Simulation summary

layered perovskite O$_{4}$RuSr$_{2}$
functional: AM05
spin magnetic moment μ$_{S}$ on the ruthenium atom: 0.16 Bohr magnetons

Ba$_{4}$O$_{10}$Ru$_{3}$ in Cmce
functional: vdW-DF3-opt2
spin magnetic moment μ$_{S}$ on the ruthenium atom: 0.71 Bohr magnetons
measured: ordered moment = 1 μB (for Ru, roughly, the largest, on the Ru at the trimers' ends)

9R-BaO$_{3}$Ru
functional: HSE06
spin magnetic moment μ$_{S}$ on the ruthenium atom: 1.03 Bohr magnetons

rutile O$_{2}$Ru
functional: MS2
spin magnetic moment μ$_{S}$ on the ruthenium atom: 0.00 Bohr magnetons